Calculated properties

[PET-MAD-S 1.6 (machine-learned potential)] AgSnGaF6 (P312): min. optical phonon freq. at Γ (imag. as negative) = -45.40 cm-1
[HISS] rhombohedral Hf2Mn3Ga (R-3m): c33 = 240.6 GPa, c44 = 90.84 GPa, Poisson's ratio (Hill) = 0.288, longitudinal sound speed in the polycrystalline material = 4.885 km s⁻¹, polycrystalline transverse sound velocity = 2.665 km s⁻¹, Debye temperature ΘD from the average sound velocity = 362.0 K
[DFT (LDA)] hexagonal Ti4SiC2Sb (P-6m2): DOS near EF (about ±0.2 eV) = 0.478 states/eV per atom
[DFT-PBEsol] hexagonal BaZnGa (P6_3/mmc), fixed SrZnGa cell (remark: without LO-TO splitting): top zone-centre optical mode = 190 cm-1
[MACE-MPA-0 (machine-learned potential)] Sr4ZnIn (P4/mmm): formation enthalpy = -0.2 eV atom⁻¹
[DFT-PBEsol] V6RhPd (Pm-3): incompressibility = 226 GPa
[PET-OMat-S (machine-learned potential)] orthorhombic MoW3 (Immm), biaxial ε∥ = -1%, (010) plane: min. optical phonon freq. at Γ (imag. as negative) = 132.0 cm-1
[r2SCAN+D3(BJ)] tetragonal TiGeO4 (I-4m2), biaxial ε∥ = -3.6%, (110) plane: calculated energy band gap = 2.7 eV
[DFT-PBEsol] CuAu-ordered copper indium telluride: mean atomic volume = 30 Å³/atom [measured: CuInTe2 (I-42d): volume = 29.33 Å³/atom (diffraction)]
[DFT-HSE06] cubic TaMn4Ru (F-43m), biaxial ε∥ = -2%, (111) plane: DOS near EF (about ±0.2 eV) = 0.478 states/eV per atom, strain energy = 16.04 meV atom⁻¹, average in-plane stress (σxx + σyy)/2 (tensile > 0) = -10.87 GPa
[OFR2] hexagonal YMo2B6 (P6/mmm): formation enthalpy = -0.4 eV atom⁻¹
[DD-RSH-CAM] tetragonal BaNbNO2 (P4mm): calculated minimum direct band gap = 4.027 eV
[DFT-r2SCAN] trigonal CaMg5P4 (P-3m1): formation enthalpy = -1.0 eV atom⁻¹
[GW (G₀W₀@HSE06)] tetragonal MgCdZn2O4 (P-42m): calculated minimum direct band gap = 2.889 eV
[DFT-r2SCAN] monoclinic Zn2Sb2O7 (C2/m): mean atomic volume = 14 Å³/atom
[PET-MAD-S 1.6 (machine-learned potential)] trigonal GaAl3As2Bi2 (P3m1): Hill-averaged shear modulus GH = 29.25 GPa, Young's modulus (Voigt–Reuss–Hill average) = 74.02 GPa, c11 = 90.49 GPa, c12 = 35.30 GPa, c13 = 26.13 GPa, c33 = 118.1 GPa